Computed values

| crystal | space group | system | functional | remark | result | experiment |
|---|---|---|---|---|---|---|
| ScPbPBr2 | #187 | - | WC | doubtful: it includes the strain energy of another functional's geometry | formation energy -0.7 eV per atom | - |
| CsCl-type LaZn | Pm-3m | - | PBE | - | formation energy -0.3 eV per atom | formation enthalpy = -59.99 kJ/mol (powder, 298 K, solution calorimetry in liquid tin) |
| MnPt2Al | #225 | - | PBE | - | lattice constant a 6.195 Å; density 13.19 g/cm³; mean distance to the nearest neighbour 2.683 Å | a = 6.24 Å (L21, 298 K, some L10 also present) |
| TiNbCSi | #160 | - | PBEsol | - | volume 13 Å³ per atom | - |
| CsRbCa2I6 | #123 | - | HSE06@PBE | - | calculated band gap 4.5 eV | - |
| RuV3O9 | #15 | - | PBE+U | - | largest spin moment on one atom 0.780 μB | - |
| Ba3SnTa2O9 | #164 | - | HSE06@PBE | - | calculated smallest direct gap 2.670 eV | - |
| GeF2 | P212121 | +0.5% biaxial strain in the (100) plane | rev-vdW-DF2 | - | mean electron effective mass 1.18 electron masses | - |
| W2Ti2SeSTe6 | Pm | - | rev-vdW-DF2 | - | density of states within about 0.4 eV of the Fermi level 0.461 states/eV per atom | - |
| Bi2RuFeO6 | R3 | -1% biaxial strain in the (0001) plane | PBEsol | - | spin polarisation near the Fermi level 24.28 %; largest spin moment on one atom 3.595 μB; energy relative to the unstrained cell 1.763 meV/atom; mean in-plane stress, positive in tension -2.270 GPa | - |
| WZr2SnS8 | #12 | - | PBEsol | - | volume 22 Å³ per atom | - |
| SrCaHf2O6 | #123 | on the lattice of SrCaTi2O6 | LDA | - | hole mass (harmonic mean over directions) 0.539 m_e | - |
| WMo3N4 | #156 | P3m1 order with 6% unlike pairs | LDA | - | density 11.24 g/cm³; mean distance to the nearest neighbour 2.137 Å; lattice constant a 2.824 Å; lattice constant c 22.58 Å | - |
| TiCo | #187 | - | PBEsol | - | lattice constant a 2.820 Å; lattice constant c 3.758 Å; density 6.852 g/cm³; mean distance to the nearest neighbour 2.486 Å | - |
| Ti2VMn2Zn3 | #38 | - | MACE-MPA-0 (machine-learned potential) | - | lowest optical phonon at the zone centre (negative if imaginary) 68.32 cm⁻¹ | - |
| SnGeS4 | #65 | - | PBE+D3(BJ) | - | density of states within about 0.2 eV of the Fermi level 0.156 states/eV per atom | - |
| Mn3Ru3In2C2 | #99 | +3.6% shear strain between [001] and [110] | PBEsol | - | density of states within about 0.2 eV of the Fermi level 0.652 states/eV per atom; spin polarisation near the Fermi level -20.66 %; largest spin moment on one atom 2.536 μB; energy relative to the unstrained cell 4.782 meV/atom; shear stress 3.329 GPa | - |
| LuIn2AlO6 | #146 | - | revPBE | - | calculated smallest direct gap 2.737 eV | - |
| In3GaSe4 | I-42m | - | r2SCAN | without LO-TO splitting | highest zone-center phonon frequency 254 cm⁻¹ | - |
| 33R-SiC | - | -1.5% uniaxial strain along [11-20] | GFN1-xTB (tight binding) | - | mean electron effective mass 0.57 electron masses | unstrained SiC (phase not stated): electron mass = 0.6 m_e |
| V4AlSe8 | #216 | - | SevenNet-0 (machine-learned potential) | without LO-TO splitting | highest zone-center phonon frequency 315 cm⁻¹ | - |
| HfIn | #221 | - | PET-OMat-S (machine-learned potential) | without LO-TO splitting | highest zone-center phonon frequency 142 cm⁻¹ | - |
| Sr2TiNbO6 | #123 | +1.5% biaxial strain in the (001) plane | PBEsol | - | density of states within about 0.2 eV of the Fermi level 0.202 states/eV per atom; energy relative to the unstrained cell 6.547 meV/atom; mean in-plane stress, positive in tension 5.686 GPa | - |
| ZrTaSi2 | Pmmm | - | MACE-MPA-0 (machine-learned potential) | - | lowest optical phonon at the zone centre (negative if imaginary) -107.1 cm⁻¹ | - |
| Pd2GeSi | #4 | -1.6% biaxial strain in the (001) plane | PET-OMAD-S (machine-learned potential) | doubtful: it relaxed to a cell whose proportions differ from the given one's by over 8% | energy relative to the unstrained cell 3.297 meV/atom; mean in-plane stress, positive in tension -1.942 GPa | - |
| Zn8S5Se3 | #156 | +2% uniaxial strain along [1-100] | PBEsol | - | mean electron effective mass 0.14 electron masses | - |
| Sn2CN4 | #41 | - | PBE | - | calculated band gap 1.9 eV | - |
| GeSSe | - | sheet, on the lattice of SnSSe | LDA (VWN) | - | hole mass (harmonic mean over directions) 0.411 m_e | - |
| AuCuSn2 | #148 | - | PET-MAD-S 1.6 (machine-learned potential) | - | volume 21 Å³ per atom | - |
| Cs4RhPtF12 | #164 | - | PBE | - | net magnetic moment 0.1 μB per atom | - |
| YSc2InN4 | #139 | - | PBEsol | - | lowest optical phonon at the zone centre (negative if imaginary) 107.3 cm⁻¹ | - |
| HgBa2CuO4 | #123 | -3% biaxial strain in the (001) plane | LDA | without LO-TO splitting | highest zone-center phonon frequency 707 cm⁻¹ | - |